Calculated properties

## CuLi2CsF5 [C2/c, No. 15]
DFT (r2SCAN) results
remark: the magnetic order is undecided
net magnetic moment: 0.1 μB/atom

## beta-ThCl4
DFT-PBE results
volume: 28 Å³/atom
measured: volume 26.88 Å³/atom (diffraction)